When a (100)-oriented surface of tetragonal PtB [No. 139] (9.5 Å thick) is calculated with r²SCAN, the surface energy σ is 2.12 J/m2. We ran r²SCAN+rVV10 on a niobium dopant on a titanium site in cubic TiFe3C [No. 221] (sublattice concentration 1/8) and found that its near-Fermi-level density of states (DOS, window half-width ≈ 0.4 eV) is 0.539 states/eV per atom. We ran GGA-PBEsol on orthorhombic Co4Zn4Sn2SiGe [No. 44] and found that its cell volume per atom is 15.2 Å³ per atom. We ran r²SCAN+SOC on the (11-20) surface of Zr3C2 [R-3m] (5.0 Å film) and found that its calculated band gap E_g is 0.00 eV. When rhombohedral In2Te3 [No. 167] is calculated with r²SCAN, the cell volume per atom is 32.8 Å³ per atom. In experiments on In2Te3 (F-43m), the volume is 35.18 Å³/atom (diffraction). When a tantalum dopant on a titanium site in monoclinic Zr2TiGa2 [No. 12] (sublattice concentration 1/7) is calculated with r²SCAN, the lattice constant a is 6.978 Å, the b is 8.381 Å, the unit-cell parameter c is 3.923 Å, the average bond length at the dopant site (4 nearest neighbors) is 2.594 Å and the volume change per atom is 0.056 %. When a germanium dopant on a phosphorus site in monoclinic BaHfP2O8 [No. 12] (sublattice concentration 1/6) is calculated with GGA-PBEsol, the substitution energy is 5.23 eV. When a (11-20)-oriented surface of trigonal SrMgZn2Si2 [No. 164] (6.3 Å thick) is calculated with MS-PBEl (remark: doubtful: it includes the strain energy of another functional's geometry), the surface energy σ is 0.79 J/m2. When a (001)-oriented surface of monoclinic InTeS [No. 14] (13.2 Å thick) is calculated with r²SCAN, the surface energy σ is 0.28 J/m2. When rhombohedral LaRh2CoGa4 [No. 166] is calculated with SevenNet-0 (machine-learned potential), the lowest zone-centre optic mode frequency (negative when imaginary) is 64.22 cm^-1. When a (100)-oriented surface of orthorhombic UFe2CSi [No. 63] (3.7 Å thick) is calculated with r²SCAN (remark: doubtful), the workfunction is 4.68 eV. When Sn substituting for In (site 1 of 5) in In5GaAs4Sb2 [Pmm2] (1 in 10) is calculated with r²SCAN+rVV10 (remark: doubtful), the substitution energy is 1.00 eV. When a neutral vacant selenium site (site 2 of 2) in monoclinic Ba2SiSSe3 [No. 11] (simulation box of 28 atoms) is calculated with PBEsol+D3(BJ), the calculated largest eigenvalue gap in the neighborhood of the Fermi level is 2.023 eV and the calculated gap between the highest occupied and lowest unoccupied levels is 2.023 eV. When rhombohedral TiTa3Nb2Ge3 [No. 146] is calculated with GGA-PBEsol, the near-Fermi-level density of states (DOS, window half-width ≈ 0.4 eV) is 0.574 states/eV per atom, the c11 is 179.0 GPa, the c12 is 138.2 GPa, the c13 is 147.9 GPa, the c33 is 235.5 GPa and the c44 is 59.55 GPa. When a (100)-oriented surface of tetragonal BaAgSF [No. 129] (12.6 Å thick) is calculated with HISS, the E_vac − E_VBM is 4.78 eV. We ran N12-SX on a (11-20)-oriented surface of trigonal HgSbP [No. 156] (7.7 Å thick) (remark: doubtful: this k-mesh is coarse for a metal) and found that its electron affinity (EA) is 3.76 eV.